Computed values

## B2 RuAl (space group Pm-3m), +0.75% biaxial strain in the (110) plane
DFT-r2SCAN results
remark: without LO-TO splitting
highest phonon wavenumber at q = 0 (without LO–TO splitting): 325 cm-1

## tetragonal lead titanate (space group No. 99), +2% uniaxial strain along [100], other dimensions held
mBEEF results
elastic strain energy: 2.501 meV per atom
uniaxial tensile stress (negative in compression): 3.326 GPa

## Mo3TaV4 (space group No. 123)
SCAN results
DOS near E_F (about ±0.2 eV): 1.028 states/eV per atom

## tellurium (Te) (space group No. 152)
DFT-HSE06 results
calculated band gap: 1.0 eV
experimental value: band gap = 0.33 eV

## Zn2Si2PAs3 (space group C2), +3% biaxial strain in the (001) plane
DFT (LDA) results
elastic strain energy: 16.93 meV per atom
direction-averaged in-plane stress σ_ip (positive for tension): 4.435 GPa

## ZrSHCl (space group R3m), -2.4% uniaxial strain along [1-100]
HSE06+D3(BJ) results
calculated smallest direct gap: 3.015 eV
elastic strain energy: 5.507 meV per atom
uniaxial tensile stress (negative in compression): -4.627 GPa

## In3BN2P2 (space group P-4m2)
DFT (LDA) results
cell volume per atom: 16 Å³ per atom

## AgCl5Li4 (space group No. 166)
DFT-HSE06 results
remark: without LO-TO splitting
highest phonon wavenumber at q = 0 (without LO–TO splitting): 386 cm-1

## Mg5TiAl2 (space group C222)
DFT-r2SCAN results
remark: without LO-TO splitting
highest phonon wavenumber at q = 0 (without LO–TO splitting): 301 cm-1

## cesium hexafluoroplatinate(IV) (Cs2PtF6) (space group No. 225)
rSCAN results
remark: doubtful: it includes the strain energy of another functional's geometry
E_form: -2.4 eV/atom

## FrNa2AsS4 (space group I-42m)
TASK results
calculated band gap: 3.0 eV

## Al3Au5 (space group No. 123)
PET-OMat-S (machine-learned potential) results
Voigt–Reuss–Hill shear modulus: 15.03 GPa
E_VRH: 43.37 GPa
elastic stiffness constant C11: 137.3 GPa
elastic stiffness constant C12: 128.3 GPa
elastic stiffness constant C13: 119.2 GPa
elastic stiffness constant C33: 135.0 GPa

## Cd2MgS2Se4Zn3 (space group No. 1)
DFT-HSE06 results
frequency of the highest optical mode at Γ in the computed cell: 344.3 cm-1
formation energy referenced to the Imm2 phases of CdZn2SSe2 and CdMg2SSe2: 3.597 meV per atom

## Cs2O6OsSr (space group No. 225), on the lattice of Rb2SrOsO6
DFT-PBEsol results
remark: doubtful: two programs disagree under PBEsol
calculated smallest direct gap: 1.209 eV

## PRhSr (space group No. 187)
rMS-RPBEl results
DOS near E_F (about ±0.2 eV): 0.849 states/eV per atom

## Ni2Si2Y (space group No. 139)
PET-OMat-S (machine-learned potential) results
cell volume per atom: 15 Å³ per atom
experimental value: volume = 14.97 Å³/atom (diffraction)

## HfSnSe2Te2 (space group Pm)
rVV10 results
bulk elastic modulus: 27 GPa

## Ge2NbV2W (space group No. 99)
DFT-PBEsol results
calculated band gap: 0.0 eV

## CdMg3STe3 (space group No. 160)
B3LYP results
frequency of the lowest Γ-point optical mode (negative values denote imaginary frequencies): 53.41 cm-1

## AgBa2Sb (space group No. 160)
WC results
direction-averaged hole mass m_h (harmonic mean): 0.725 m_e

## O4PbSr3 (space group No. 107)
SevenNet-0 (machine-learned potential) results
remark: doubtful: it includes the strain energy of another functional's geometry
E_form: -2.1 eV/atom

## GeMg4SSe4 (space group No. 8)
DFT-PBEsol results
bulk elastic modulus: 67 GPa

## Al3N2O6Sc3 (space group No. 12)
r²SCAN+D3(BJ)-ATM results
calculated band gap: 3.4 eV

## AgInSe3Zr (space group No. 11)
DFT (LDA) results
remark: doubtful: it includes the strain energy of another functional's geometry
E_form: -0.7 eV/atom